DFT results

Nb4AlGaC2 (P-6m2) (1 + 1 superlattice) was studied in DFT-PBEsol, where its calculated electronic band gap equals 0.00 eV. tungsten sulfoselenide (P-3m1) (2 + 2 superlattice) was studied in GW (G₀W₀@LDA) (remark: doubtful), where its calculated electronic band gap equals 1.26 eV. Experimentally, WSeS (P3m1) has an optical gap of 1.84 eV (film, 1 layer, photoluminescence band centre). An isolated sheet of InGaSeTe (two layers, parallel, Se over Te) was studied in r2SCAN+D3(BJ), where its calculated electronic band gap equals 0.48 eV. InGaO₃ (R3c) was studied in r2SCANh, where its calculated electronic band gap equals 3.25 eV. In experiments on InGaO3 (β-Ga2O3 type, C2/m), the band gap is 3.3 eV (approximate). Within DFT-PBEsol, an isolated sheet of tantalum disulfide is found to have a calculated electronic band gap of 0.00 eV. 2H-gallium phosphide was studied in DFT (LDA), where its calculated electronic band gap equals 1.27 eV. Experiment gives GaP (P63mc) a band gap of 2.19 eV (nanostructure, film, 10 K, photoluminescence excitation). Within HSE06@PBE, CdZnSeS (R3m) is found to have a calculated electronic band gap of 1.52 eV. In experiments on Cd0.5Zn0.5S0.5Se0.5 (wurtzite, P63mc), the band gap is 2.45 eV (film, 300 K, optical transmission). NbW (Pm-3m) (1 + 1 superlattice) was studied in PBE+SOC, where its calculated electronic band gap equals 0.00 eV. Cs₂Sn₂IBrCl₄ (P4/mmm) (1 + 1 superlattice) was studied in GW (G₀W₀@PBEsol), where its calculated electronic band gap equals 1.28 eV. Within DFT-HSE06, BaSrTiSnO₆ (P4mm) (1 + 1 superlattice) is found to have a calculated electronic band gap of 3.38 eV. Within HSE06@PBE, KTlPb₂I₆ (C2/m) (2 + 2 superlattice) is found to have a calculated electronic band gap of 2.84 eV. Within HSE06@PBE, AlB₂N₃ (P3m1) is found to have a calculated electronic band gap of 4.48 eV.